Simulation summary

When NaAcAu2 (space group #225) is calculated with r²SCAN, the volume is 26 Å³/atom.

We ran r²SCAN on Tm3Au3Sb4 (space group #220) and found that its volume is 24 Å³/atom.

We ran rev-vdW-DF2 on ZrTaS4 (space group P2/m) and found that its volume is 21 Å³/atom.

When ZrGa2-type TiAl2 is calculated with r²SCAN, the volume is 16 Å³/atom. Measurements on it find a volume of 16.09 Å³/atom (diffraction).